We ran r2SCAN+rVV10 on ordered SnW0.5Mo0.5S4 (space group Pmm2) (+3% uniaxial deformation along [100]) and found that its density of states within about 0.4 eV of the Fermi energy is 0.284 states/eV per atom.
When β-GaS (starting from the P63/mmc structure) is calculated with PBEsol+D3, the mean atomic volume is 21.0 Å3/atom. In experiments on GaS (P63/mmc), the volume is 21.57 Å³/atom (diffraction).
We ran r²SCAN on TlPbI3 (space group Pm-3m) and found that its Poisson's ratio (Voigt–Reuss–Hill average) is 0.334.
When Zr2CN (space group C2/c) is calculated with GGA-PBE, the heat of formation is -1.52 eV per atom.
We ran r²SCAN on NiPd (space group R-3m) (using the NiFe cell parameters) and found that its total magnetic moment per atom is 0.52 μB/atom.
When AlN ((11-20) biaxial strain, ε∥ = -4.5%, ε⊥ = 0) is calculated with SevenNet-l3i5+D3(BJ) (machine-learned potential), the strain energy per atom is 65.02 meV atom⁻¹ and the average in-plane stress (σxx + σyy)/2 (tensile > 0) is -23.80 GPa.
When ordered Ga0.75Al0.25As0.75Sb0.25 (space group P3m1) ((10-10)-plane biaxial strain: +2.4%) is calculated with HSE (remark: doubtful: the step to a band edge, which was taken from another method's bands, may not hold here), the calculated VBM–CBM gap is 0.00 eV.
We ran WC on LiYTe2 (space group R3m) and found that its electron band mass is 2.44 m0.
We ran PBE+D3(BJ) on Hf2S2SeTe (space group P3m1) (+2.4% biaxial strain in the (0001) plane, other dimensions held) and found that its strain energy per atom is 11.28 meV atom⁻¹ and its average in-plane stress (σxx + σyy)/2 (tensile > 0) is 3.316 GPa.
We ran GGA-PBEsol on SnSi11 (space group Cm) and found that its calculated density is 2.812 g/cc, its nearest-neighbor distance averaged over all atoms is 2.365 Å, its lattice parameter a is 14.51 Å, its lattice constant b is 3.885 Å, its c-axis length is 9.327 Å and its conventional unit cell angle β is 106.1 deg.
We ran HSE06@PBE on ordered K2LiAs0.5P0.5 (space group Amm2) and found that its calculated VBM–CBM gap is 1.38 eV.
When a sheet of GeTe (under an in-plane biaxial strain of +1.5%) is calculated with HSE06@PBE, the calculated Eg^dir is 1.121 eV.